Calculated properties

Within r²SCAN, Rh [Fd-3m] is found to have a net spin moment of 1.00 μB per atom.
Within PW91, a freestanding sheet of S2Se4V3 (lattice fixed to that of Sn3Se4S2) is found to have a net spin moment of 0.34 μB per atom.
Within GGA-PBEsol, AlBi2FeO6 [P4/mmm] (under an applied pressure of 4.5 GPa) (remark: doubtful) is found to have a net spin moment of 0.22 μB per atom.
CoF4Ni [I4/mcm] was studied in PBE+U, where its net spin moment equals 0.00 μB per atom.
Within LDA, CaCo5Ni5Ta [Cmm2] is found to have a net spin moment of 0.64 μB per atom.
Within GGA-PBE, O4VZr [Pmc21] (FM spin arrangement) is found to have a net spin moment of 0.17 μB per atom.
Within LDA, Ni [Fm-3m] is found to have a net spin moment of 0.61 μB per atom. Experiment gives it a saturation moment per atom of 0.6 μB (bulk value).
Co7O8Zn [Cm] was studied in PBE+U, where its net spin moment equals 0.19 μB per atom.
Within GGA-PBEsol, L10 FeNi (biaxially strained by +2.4% in the (001) plane, cell otherwise fixed) is found to have a net spin moment of 1.64 μB per atom. In the lab, unstrained FeNi (alloy, Fm-3m) shows a saturation moment per atom of 1.64 μB (magnetic induction).
TiNbO4 [I-4m2] (+2.4% biaxial strain in the (001) plane, other dimensions held) was studied in rSCAN, where its net spin moment equals 0.12 μB per atom.
A freestanding sheet of CrGe2MoTe6 was studied in rVV10, where its net spin moment equals 0.60 μB per atom.
Within PBE+U, Eu3GeIn4 [I4/mcm] is found to have a net spin moment of 0.00 μB per atom.